| Formula | Space group | Case | Theory | Result | measured |
|---|---|---|---|---|---|
| Li2GeS3 | Imm2 | temperature: 300 | Boltzmann equation in PET-MAD, on a structure that the potential relaxed and DFT didn't | mean lattice thermal conductivity κ<sub>L</sub> at room temperature (BTE, machine learning potential) 11.03 W/m·K; largest principal value of the lattice thermal conductivity tensor at room temperature (machine learning interatomic potential, phonon BTE) 18.17 W/m·K; smallest principal value of the MLIP-based BTE lattice thermal conductivity tensor at room temperature 7.20 W/m·K; anisotropy factor κ<sub>lat</sub>(max)/κ<sub>lat</sub>(min) at room temperature from the BTE with MLIP force constants 2.52; average isotopically pure lattice thermal conductivity at room temperature (BTE, machine-learning potential) 11.35 W/m·K; mean frequency-normalised phonon linewidth at room temperature from MLIP-based Boltzmann transport 1.3 % | - |
| barium lutetium copper sulfide (BaLuCuS<sub>3</sub>) | No. 63 | temperature: 300 | Boltzmann equation in PET-MAD, on a structure that the potential relaxed and DFT didn't | mean lattice thermal conductivity κ<sub>L</sub> at room temperature (BTE, machine learning potential) 3.17 W/m·K; largest principal value of the lattice thermal conductivity tensor at room temperature (machine learning interatomic potential, phonon BTE) 4.67 W/m·K; smallest principal value of the MLIP-based BTE lattice thermal conductivity tensor at room temperature 2.12 W/m·K; anisotropy factor κ<sub>lat</sub>(max)/κ<sub>lat</sub>(min) at room temperature from the BTE with MLIP force constants 2.20; average isotopically pure lattice thermal conductivity at room temperature (BTE, machine-learning potential) 3.20 W/m·K; mean frequency-normalised phonon linewidth at room temperature from MLIP-based Boltzmann transport 1.7 % | - |
| yttrium zinc aluminum carbide (YZnAlC<sub>2</sub>) | No. 156 | temperature: 300 | Boltzmann equation in PET-MAD, on a structure that the potential relaxed and DFT didn't | mean lattice thermal conductivity κ<sub>L</sub> at room temperature (BTE, machine learning potential) 19.44 W/m·K; largest principal value of the lattice thermal conductivity tensor at room temperature (machine learning interatomic potential, phonon BTE) 21.31 W/m·K; smallest principal value of the MLIP-based BTE lattice thermal conductivity tensor at room temperature 15.71 W/m·K; anisotropy factor κ<sub>lat</sub>(max)/κ<sub>lat</sub>(min) at room temperature from the BTE with MLIP force constants 1.36; average isotopically pure lattice thermal conductivity at room temperature (BTE, machine-learning potential) 20.37 W/m·K; mean frequency-normalised phonon linewidth at room temperature from MLIP-based Boltzmann transport 0.9 % | - |
| Bi2CdS3Cl2 | C2/m | temperature: 300 | Boltzmann equation in PET-MAD, on a structure that the potential relaxed and DFT didn't | mean lattice thermal conductivity κ<sub>L</sub> at room temperature (BTE, machine learning potential) 1.07 W/m·K; largest principal value of the lattice thermal conductivity tensor at room temperature (machine learning interatomic potential, phonon BTE) 1.66 W/m·K; smallest principal value of the MLIP-based BTE lattice thermal conductivity tensor at room temperature 0.54 W/m·K; anisotropy factor κ<sub>lat</sub>(max)/κ<sub>lat</sub>(min) at room temperature from the BTE with MLIP force constants 3.06; average isotopically pure lattice thermal conductivity at room temperature (BTE, machine-learning potential) 1.08 W/m·K; mean frequency-normalised phonon linewidth at room temperature from MLIP-based Boltzmann transport 7.4 % | - |
| sodium cobalt oxide (NaCoO<sub>2</sub>) | No. 194 | temperature: 300 | Boltzmann equation in PET-MAD, on a structure that the potential relaxed and DFT didn't | mean lattice thermal conductivity κ<sub>L</sub> at room temperature (BTE, machine learning potential) 34.78 W/m·K; largest principal value of the lattice thermal conductivity tensor at room temperature (machine learning interatomic potential, phonon BTE) 47.84 W/m·K; smallest principal value of the MLIP-based BTE lattice thermal conductivity tensor at room temperature 8.65 W/m·K; anisotropy factor κ<sub>lat</sub>(max)/κ<sub>lat</sub>(min) at room temperature from the BTE with MLIP force constants 5.53; average isotopically pure lattice thermal conductivity at room temperature (BTE, machine-learning potential) 34.80 W/m·K; mean frequency-normalised phonon linewidth at room temperature from MLIP-based Boltzmann transport 0.8 % | NaCoO2 (R-3m): thermal conductivity = 37 W/(m K) (in the basal plane, 300 K) |
| TiP<sub>2</sub>S<sub>6</sub> | No. 43 | temperature: 300 | Boltzmann equation in PET-MAD, on a structure that the potential relaxed and DFT didn't | mean lattice thermal conductivity κ<sub>L</sub> at room temperature (BTE, machine learning potential) 2.53 W/m·K; largest principal value of the lattice thermal conductivity tensor at room temperature (machine learning interatomic potential, phonon BTE) 3.38 W/m·K; smallest principal value of the MLIP-based BTE lattice thermal conductivity tensor at room temperature 1.34 W/m·K; anisotropy factor κ<sub>lat</sub>(max)/κ<sub>lat</sub>(min) at room temperature from the BTE with MLIP force constants 2.52; average isotopically pure lattice thermal conductivity at room temperature (BTE, machine-learning potential) 2.53 W/m·K; mean frequency-normalised phonon linewidth at room temperature from MLIP-based Boltzmann transport 1.5 % | - |
| RbLiPtF6 | P-31c | temperature: 300 | Boltzmann equation in PET-MAD, on a structure that the potential relaxed and DFT didn't | mean lattice thermal conductivity κ<sub>L</sub> at room temperature (BTE, machine learning potential) 1.12 W/m·K; largest principal value of the lattice thermal conductivity tensor at room temperature (machine learning interatomic potential, phonon BTE) 1.26 W/m·K; smallest principal value of the MLIP-based BTE lattice thermal conductivity tensor at room temperature 0.83 W/m·K; anisotropy factor κ<sub>lat</sub>(max)/κ<sub>lat</sub>(min) at room temperature from the BTE with MLIP force constants 1.52; average isotopically pure lattice thermal conductivity at room temperature (BTE, machine-learning potential) 1.12 W/m·K; mean frequency-normalised phonon linewidth at room temperature from MLIP-based Boltzmann transport 6.9 % | - |
| FeAsSe | No. 14 | temperature: 300 | Boltzmann equation in PET-MAD, on a structure that the potential relaxed and DFT didn't | mean lattice thermal conductivity κ<sub>L</sub> at room temperature (BTE, machine learning potential) 24.24 W/m·K; largest principal value of the lattice thermal conductivity tensor at room temperature (machine learning interatomic potential, phonon BTE) 26.09 W/m·K; smallest principal value of the MLIP-based BTE lattice thermal conductivity tensor at room temperature 20.74 W/m·K; anisotropy factor κ<sub>lat</sub>(max)/κ<sub>lat</sub>(min) at room temperature from the BTE with MLIP force constants 1.26; average isotopically pure lattice thermal conductivity at room temperature (BTE, machine-learning potential) 26.54 W/m·K; mean frequency-normalised phonon linewidth at room temperature from MLIP-based Boltzmann transport 0.3 % | - |
| NbS<sub>2</sub>Cl<sub>2</sub> | No. 12 | temperature: 300 | Boltzmann equation in PET-MAD, on a structure that the potential relaxed and DFT didn't | mean lattice thermal conductivity κ<sub>L</sub> at room temperature (BTE, machine learning potential) 5.93 W/m·K; average isotopically pure lattice thermal conductivity at room temperature (BTE, machine-learning potential) 5.97 W/m·K; mean frequency-normalised phonon linewidth at room temperature from MLIP-based Boltzmann transport 1.5 %; ratio of coherences' conductivity κ<sub>C</sub> to total lattice thermal conductivity at room temperature (Boltzmann equation, machine-learned force field) 2 %; fraction of the scattering of heat-carrying phonons arising from four-phonon (4ph) processes at room temperature in a Boltzmann transport calculation with a machine learning interatomic potential (MLIP) 7 %; mean free path above which phonons carry half of the heat at room temperature (Boltzmann transport, machine-learned potential) 47.1 nm | - |
| calcite-type ScBO<sub>3</sub> | - | temperature: 300 | Boltzmann equation in PET-MAD, on a structure that the potential relaxed and DFT didn't | mean lattice thermal conductivity κ<sub>L</sub> at room temperature (BTE, machine learning potential) 16.36 W/m·K; largest principal value of the lattice thermal conductivity tensor at room temperature (machine learning interatomic potential, phonon BTE) 16.98 W/m·K; smallest principal value of the MLIP-based BTE lattice thermal conductivity tensor at room temperature 16.05 W/m·K; anisotropy factor κ<sub>lat</sub>(max)/κ<sub>lat</sub>(min) at room temperature from the BTE with MLIP force constants 1.06; average isotopically pure lattice thermal conductivity at room temperature (BTE, machine-learning potential) 16.51 W/m·K; mean frequency-normalised phonon linewidth at room temperature from MLIP-based Boltzmann transport 1.2 % | thermal conductivity = 23 W/(m K) (along c, 300 K, absolute steady-state longitudinal heat flow) |
| cesium strontium bismuth oxide (CsSrBiO<sub>3</sub>) | No. 186 | temperature: 300 | Boltzmann equation in PET-MAD, on a structure that the potential relaxed and DFT didn't | mean lattice thermal conductivity κ<sub>L</sub> at room temperature (BTE, machine learning potential) 1.92 W/m·K; largest principal value of the lattice thermal conductivity tensor at room temperature (machine learning interatomic potential, phonon BTE) 2.61 W/m·K; smallest principal value of the MLIP-based BTE lattice thermal conductivity tensor at room temperature 1.58 W/m·K; anisotropy factor κ<sub>lat</sub>(max)/κ<sub>lat</sub>(min) at room temperature from the BTE with MLIP force constants 1.65; average isotopically pure lattice thermal conductivity at room temperature (BTE, machine-learning potential) 1.93 W/m·K; mean frequency-normalised phonon linewidth at room temperature from MLIP-based Boltzmann transport 4.1 % | - |
| AgIn<sub>2</sub>S<sub>3</sub>I | No. 46 | temperature: 300 | Boltzmann equation in PET-MAD, on a structure that the potential relaxed and DFT didn't | mean lattice thermal conductivity κ<sub>L</sub> at room temperature (BTE, machine learning potential) 1.44 W/m·K; largest principal value of the lattice thermal conductivity tensor at room temperature (machine learning interatomic potential, phonon BTE) 1.66 W/m·K; smallest principal value of the MLIP-based BTE lattice thermal conductivity tensor at room temperature 1.13 W/m·K; anisotropy factor κ<sub>lat</sub>(max)/κ<sub>lat</sub>(min) at room temperature from the BTE with MLIP force constants 1.47; average isotopically pure lattice thermal conductivity at room temperature (BTE, machine-learning potential) 1.44 W/m·K; mean frequency-normalised phonon linewidth at room temperature from MLIP-based Boltzmann transport 4.0 % | - |
| VO(AsO<sub>4</sub>) | No. 85 | temperature: 300 | Boltzmann equation in PET-MAD, on a structure that the potential relaxed and DFT didn't | mean lattice thermal conductivity κ<sub>L</sub> at room temperature (BTE, machine learning potential) 7.04 W/m·K; largest principal value of the lattice thermal conductivity tensor at room temperature (machine learning interatomic potential, phonon BTE) 9.68 W/m·K; smallest principal value of the MLIP-based BTE lattice thermal conductivity tensor at room temperature 1.77 W/m·K; anisotropy factor κ<sub>lat</sub>(max)/κ<sub>lat</sub>(min) at room temperature from the BTE with MLIP force constants 5.46; average isotopically pure lattice thermal conductivity at room temperature (BTE, machine-learning potential) 7.06 W/m·K; mean frequency-normalised phonon linewidth at room temperature from MLIP-based Boltzmann transport 1.8 % | - |
| calcium magnesium beryllium antimonide (CaMgBeSb<sub>2</sub>) | No. 156 | temperature: 300, grain: 50 | Boltzmann equation in PET-MAD, on a structure that the potential relaxed and DFT didn't | mean lattice thermal conductivity κ<sub>L</sub> at room temperature (BTE, machine learning potential) 3.05 W/m·K; largest principal value of the lattice thermal conductivity tensor at room temperature (machine learning interatomic potential, phonon BTE) 3.26 W/m·K; smallest principal value of the MLIP-based BTE lattice thermal conductivity tensor at room temperature 2.63 W/m·K; anisotropy factor κ<sub>lat</sub>(max)/κ<sub>lat</sub>(min) at room temperature from the BTE with MLIP force constants 1.24; average isotopically pure lattice thermal conductivity at room temperature (BTE, machine-learning potential) 3.07 W/m·K; mean frequency-normalised phonon linewidth at room temperature from MLIP-based Boltzmann transport 3.3 % | - |
| magnesium gold scandium sulfide (MgAuScS<sub>3</sub>) | No. 160 | temperature: 300 | Boltzmann equation in PET-MAD (on a structure that the potential relaxed and DFT didn't) | mean lattice thermal conductivity κ<sub>L</sub> at room temperature (BTE, machine learning potential) 3.10 W/m·K; largest principal value of the lattice thermal conductivity tensor at room temperature (machine learning interatomic potential, phonon BTE) 3.20 W/m·K; smallest principal value of the MLIP-based BTE lattice thermal conductivity tensor at room temperature 3.00 W/m·K; anisotropy factor κ<sub>lat</sub>(max)/κ<sub>lat</sub>(min) at room temperature from the BTE with MLIP force constants 1.05; average isotopically pure lattice thermal conductivity at room temperature (BTE, machine-learning potential) 3.10 W/m·K; mean frequency-normalised phonon linewidth at room temperature from MLIP-based Boltzmann transport 2.9 % | - |
| potassium sodium aluminum phosphide (K<sub>2</sub>NaAlP<sub>2</sub>) | No. 72 | temperature: 300 | Boltzmann equation in PET-MAD, on a structure that the potential relaxed and DFT didn't | mean lattice thermal conductivity κ<sub>L</sub> at room temperature (BTE, machine learning potential) 2.73 W/m·K; largest principal value of the lattice thermal conductivity tensor at room temperature (machine learning interatomic potential, phonon BTE) 3.91 W/m·K; smallest principal value of the MLIP-based BTE lattice thermal conductivity tensor at room temperature 1.60 W/m·K; anisotropy factor κ<sub>lat</sub>(max)/κ<sub>lat</sub>(min) at room temperature from the BTE with MLIP force constants 2.44; average isotopically pure lattice thermal conductivity at room temperature (BTE, machine-learning potential) 2.74 W/m·K; mean frequency-normalised phonon linewidth at room temperature from MLIP-based Boltzmann transport 1.9 % | - |
| platinum zirconium selenide (PtZrSe<sub>4</sub>) | No. 164 | temperature: 300 | Boltzmann equation in PET-MAD, on a structure that the potential relaxed and DFT didn't | mean lattice thermal conductivity κ<sub>L</sub> at room temperature (BTE, machine learning potential) 19.85 W/m·K; average isotopically pure lattice thermal conductivity at room temperature (BTE, machine-learning potential) 20.69 W/m·K; mean free path above which phonons carry half of the heat at room temperature (Boltzmann transport, machine-learned potential) 104.3 nm | - |
| lithium strontium copper nitride (Li<sub>4</sub>Sr<sub>2</sub>CuN<sub>3</sub>) | No. 65 | temperature: 300 | Boltzmann equation in PET-MAD, on a structure that the potential relaxed and DFT didn't | mean lattice thermal conductivity κ<sub>L</sub> at room temperature (BTE, machine learning potential) 11.24 W/m·K; largest principal value of the lattice thermal conductivity tensor at room temperature (machine learning interatomic potential, phonon BTE) 18.28 W/m·K; smallest principal value of the MLIP-based BTE lattice thermal conductivity tensor at room temperature 4.27 W/m·K; anisotropy factor κ<sub>lat</sub>(max)/κ<sub>lat</sub>(min) at room temperature from the BTE with MLIP force constants 4.28; average isotopically pure lattice thermal conductivity at room temperature (BTE, machine-learning potential) 11.75 W/m·K; mean frequency-normalised phonon linewidth at room temperature from MLIP-based Boltzmann transport 1.5 % | - |
| Sr<sub>3</sub>Co(CN)<sub>3</sub> | No. 176 | temperature: 300 | Boltzmann equation in PET-OMat, on a structure that the potential relaxed and DFT didn't | mean lattice thermal conductivity κ<sub>L</sub> at room temperature (BTE, machine learning potential) 1.33 W/m·K; largest principal value of the lattice thermal conductivity tensor at room temperature (machine learning interatomic potential, phonon BTE) 1.74 W/m·K; smallest principal value of the MLIP-based BTE lattice thermal conductivity tensor at room temperature 1.12 W/m·K; anisotropy factor κ<sub>lat</sub>(max)/κ<sub>lat</sub>(min) at room temperature from the BTE with MLIP force constants 1.55; average isotopically pure lattice thermal conductivity at room temperature (BTE, machine-learning potential) 1.34 W/m·K; mean frequency-normalised phonon linewidth at room temperature from MLIP-based Boltzmann transport 6.9 % | - |
| potassium thorium oxide (K<sub>2</sub>ThO<sub>3</sub>) | No. 12 | temperature: 300 | Boltzmann equation in PET-MAD, on a structure that the potential relaxed and DFT didn't | mean lattice thermal conductivity κ<sub>L</sub> at room temperature (BTE, machine learning potential) 1.25 W/m·K; largest principal value of the lattice thermal conductivity tensor at room temperature (machine learning interatomic potential, phonon BTE) 1.60 W/m·K; smallest principal value of the MLIP-based BTE lattice thermal conductivity tensor at room temperature 0.97 W/m·K; anisotropy factor κ<sub>lat</sub>(max)/κ<sub>lat</sub>(min) at room temperature from the BTE with MLIP force constants 1.65; average isotopically pure lattice thermal conductivity at room temperature (BTE, machine-learning potential) 1.25 W/m·K; mean frequency-normalised phonon linewidth at room temperature from MLIP-based Boltzmann transport 6.4 % | - |
| barium praseodymium zinc sulfide (BaPr<sub>2</sub>Zn<sub>4</sub>S<sub>8</sub>) | No. 10 | temperature: 300 | Boltzmann equation in PET-OMat, on a structure that the potential relaxed and DFT didn't | mean lattice thermal conductivity κ<sub>L</sub> at room temperature (BTE, machine learning potential) 1.50 W/m·K; largest principal value of the lattice thermal conductivity tensor at room temperature (machine learning interatomic potential, phonon BTE) 1.97 W/m·K; smallest principal value of the MLIP-based BTE lattice thermal conductivity tensor at room temperature 0.87 W/m·K; anisotropy factor κ<sub>lat</sub>(max)/κ<sub>lat</sub>(min) at room temperature from the BTE with MLIP force constants 2.28; average isotopically pure lattice thermal conductivity at room temperature (BTE, machine-learning potential) 1.51 W/m·K; mean frequency-normalised phonon linewidth at room temperature from MLIP-based Boltzmann transport 5.0 % | - |
| potassium copper silver phosphide (K<sub>3</sub>CuAg<sub>2</sub>P<sub>2</sub>) | No. 12 | temperature: 300 | Boltzmann equation in PET-MAD, on a structure that the potential relaxed and DFT didn't | mean lattice thermal conductivity κ<sub>L</sub> at room temperature (BTE, machine learning potential) 0.85 W/m·K; largest principal value of the lattice thermal conductivity tensor at room temperature (machine learning interatomic potential, phonon BTE) 0.87 W/m·K; smallest principal value of the MLIP-based BTE lattice thermal conductivity tensor at room temperature 0.81 W/m·K; anisotropy factor κ<sub>lat</sub>(max)/κ<sub>lat</sub>(min) at room temperature from the BTE with MLIP force constants 1.08; average isotopically pure lattice thermal conductivity at room temperature (BTE, machine-learning potential) 0.85 W/m·K; mean frequency-normalised phonon linewidth at room temperature from MLIP-based Boltzmann transport 4.3 % | - |
| LaSeF | No. 194 | temperature: 300 | Boltzmann equation in PET-MAD (on a structure that the potential relaxed and DFT didn't) | mean lattice thermal conductivity κ<sub>L</sub> at room temperature (BTE, machine learning potential) 3.90 W/m·K; largest principal value of the lattice thermal conductivity tensor at room temperature (machine learning interatomic potential, phonon BTE) 4.10 W/m·K; smallest principal value of the MLIP-based BTE lattice thermal conductivity tensor at room temperature 3.40 W/m·K; anisotropy factor κ<sub>lat</sub>(max)/κ<sub>lat</sub>(min) at room temperature from the BTE with MLIP force constants 1.19; average isotopically pure lattice thermal conductivity at room temperature (BTE, machine-learning potential) 4.00 W/m·K; mean frequency-normalised phonon linewidth at room temperature from MLIP-based Boltzmann transport 1.7 % | - |
| neodymium niobium oxide (Nd<sub>3</sub>NbO<sub>7</sub>) | No. 36 | temperature: 300 | Boltzmann equation in PET-OMat, on a structure that the potential relaxed and DFT didn't | mean lattice thermal conductivity κ<sub>L</sub> at room temperature (BTE, machine learning potential) 2.22 W/m·K; largest principal value of the lattice thermal conductivity tensor at room temperature (machine learning interatomic potential, phonon BTE) 2.98 W/m·K; smallest principal value of the MLIP-based BTE lattice thermal conductivity tensor at room temperature 1.77 W/m·K; anisotropy factor κ<sub>lat</sub>(max)/κ<sub>lat</sub>(min) at room temperature from the BTE with MLIP force constants 1.68; average isotopically pure lattice thermal conductivity at room temperature (BTE, machine-learning potential) 2.23 W/m·K; mean frequency-normalised phonon linewidth at room temperature from MLIP-based Boltzmann transport 3.9 % | - |
| calcium rhodium tin oxide (CaRh<sub>2</sub>SnO<sub>6</sub>) | No. 12 | temperature: 300 | Boltzmann equation in PET-MAD, on a structure that the potential relaxed and DFT didn't | mean lattice thermal conductivity κ<sub>L</sub> at room temperature (BTE, machine learning potential) 15.24 W/m·K; largest principal value of the lattice thermal conductivity tensor at room temperature (machine learning interatomic potential, phonon BTE) 22.06 W/m·K; smallest principal value of the MLIP-based BTE lattice thermal conductivity tensor at room temperature 4.93 W/m·K; anisotropy factor κ<sub>lat</sub>(max)/κ<sub>lat</sub>(min) at room temperature from the BTE with MLIP force constants 4.48; average isotopically pure lattice thermal conductivity at room temperature (BTE, machine-learning potential) 15.56 W/m·K; mean frequency-normalised phonon linewidth at room temperature from MLIP-based Boltzmann transport 1.0 % | - |
| BiTaO4 | P2/c | temperature: 300 | Boltzmann equation in PET-OMAD (on a structure that the potential relaxed and DFT didn't) | mean lattice thermal conductivity κ<sub>L</sub> at room temperature (BTE, machine learning potential) 2.60 W/m·K; largest principal value of the lattice thermal conductivity tensor at room temperature (machine learning interatomic potential, phonon BTE) 3.30 W/m·K; smallest principal value of the MLIP-based BTE lattice thermal conductivity tensor at room temperature 1.90 W/m·K; anisotropy factor κ<sub>lat</sub>(max)/κ<sub>lat</sub>(min) at room temperature from the BTE with MLIP force constants 1.70; average isotopically pure lattice thermal conductivity at room temperature (BTE, machine-learning potential) 2.60 W/m·K; mean frequency-normalised phonon linewidth at room temperature from MLIP-based Boltzmann transport 4.1 % | - |
| lithium bismuth palladium oxide (LiBiPd<sub>2</sub>O<sub>4</sub>) | No. 129 | temperature: 300 | Boltzmann equation in PET-MAD, on a structure that the potential relaxed and DFT didn't | mean lattice thermal conductivity κ<sub>L</sub> at room temperature (BTE, machine learning potential) 10.64 W/m·K; largest principal value of the lattice thermal conductivity tensor at room temperature (machine learning interatomic potential, phonon BTE) 13.49 W/m·K; smallest principal value of the MLIP-based BTE lattice thermal conductivity tensor at room temperature 4.95 W/m·K; anisotropy factor κ<sub>lat</sub>(max)/κ<sub>lat</sub>(min) at room temperature from the BTE with MLIP force constants 2.72; average isotopically pure lattice thermal conductivity at room temperature (BTE, machine-learning potential) 11.14 W/m·K; mean frequency-normalised phonon linewidth at room temperature from MLIP-based Boltzmann transport 0.9 % | - |
| rubidium potassium oxide (RbKO<sub>2</sub>) | No. 20 | temperature: 300 | Boltzmann equation in PET-MAD, on a structure that the potential relaxed and DFT didn't | mean lattice thermal conductivity κ<sub>L</sub> at room temperature (BTE, machine learning potential) 1.32 W/m·K; largest principal value of the lattice thermal conductivity tensor at room temperature (machine learning interatomic potential, phonon BTE) 1.49 W/m·K; smallest principal value of the MLIP-based BTE lattice thermal conductivity tensor at room temperature 1.16 W/m·K; anisotropy factor κ<sub>lat</sub>(max)/κ<sub>lat</sub>(min) at room temperature from the BTE with MLIP force constants 1.28; average isotopically pure lattice thermal conductivity at room temperature (BTE, machine-learning potential) 1.32 W/m·K; mean frequency-normalised phonon linewidth at room temperature from MLIP-based Boltzmann transport 7.9 % | - |
| sodium strontium zinc antimonide (Na<sub>2</sub>SrZnSb<sub>2</sub>) | No. 26 | temperature: 300 | Boltzmann equation in PET-MAD, on a structure that the potential relaxed and DFT didn't | mean lattice thermal conductivity κ<sub>L</sub> at room temperature (BTE, machine learning potential) 0.63 W/m·K; largest principal value of the lattice thermal conductivity tensor at room temperature (machine learning interatomic potential, phonon BTE) 0.86 W/m·K; smallest principal value of the MLIP-based BTE lattice thermal conductivity tensor at room temperature 0.41 W/m·K; anisotropy factor κ<sub>lat</sub>(max)/κ<sub>lat</sub>(min) at room temperature from the BTE with MLIP force constants 2.10; average isotopically pure lattice thermal conductivity at room temperature (BTE, machine-learning potential) 0.63 W/m·K; mean frequency-normalised phonon linewidth at room temperature from MLIP-based Boltzmann transport 4.9 % | - |
| IrSbSe | No. 31 | temperature: 300 | Boltzmann equation in PET-MAD, on a structure that the potential relaxed and DFT didn't | mean lattice thermal conductivity κ<sub>L</sub> at room temperature (BTE, machine learning potential) 23.54 W/m·K; largest principal value of the lattice thermal conductivity tensor at room temperature (machine learning interatomic potential, phonon BTE) 27.81 W/m·K; smallest principal value of the MLIP-based BTE lattice thermal conductivity tensor at room temperature 20.79 W/m·K; anisotropy factor κ<sub>lat</sub>(max)/κ<sub>lat</sub>(min) at room temperature from the BTE with MLIP force constants 1.34; average isotopically pure lattice thermal conductivity at room temperature (BTE, machine-learning potential) 24.12 W/m·K; mean frequency-normalised phonon linewidth at room temperature from MLIP-based Boltzmann transport 0.2 % | - |
| SrZrN2 | R-3m | temperature: 300 | Boltzmann equation in PET-MAD, on a structure that the potential relaxed and DFT didn't | mean lattice thermal conductivity κ<sub>L</sub> at room temperature (BTE, machine learning potential) 6.69 W/m·K; largest principal value of the lattice thermal conductivity tensor at room temperature (machine learning interatomic potential, phonon BTE) 6.95 W/m·K; smallest principal value of the MLIP-based BTE lattice thermal conductivity tensor at room temperature 6.17 W/m·K; anisotropy factor κ<sub>lat</sub>(max)/κ<sub>lat</sub>(min) at room temperature from the BTE with MLIP force constants 1.13; average isotopically pure lattice thermal conductivity at room temperature (BTE, machine-learning potential) 6.75 W/m·K; mean frequency-normalised phonon linewidth at room temperature from MLIP-based Boltzmann transport 4.4 % | - |
| Rb2Cu2ZrTe4 | P42/mcm | temperature: 300 | Boltzmann equation in PET-MAD, on a structure that the potential relaxed and DFT didn't | mean lattice thermal conductivity κ<sub>L</sub> at room temperature (BTE, machine learning potential) 1.03 W/m·K; largest principal value of the lattice thermal conductivity tensor at room temperature (machine learning interatomic potential, phonon BTE) 1.23 W/m·K; smallest principal value of the MLIP-based BTE lattice thermal conductivity tensor at room temperature 0.63 W/m·K; anisotropy factor κ<sub>lat</sub>(max)/κ<sub>lat</sub>(min) at room temperature from the BTE with MLIP force constants 1.95; average isotopically pure lattice thermal conductivity at room temperature (BTE, machine-learning potential) 1.04 W/m·K; mean frequency-normalised phonon linewidth at room temperature from MLIP-based Boltzmann transport 3.0 % | - |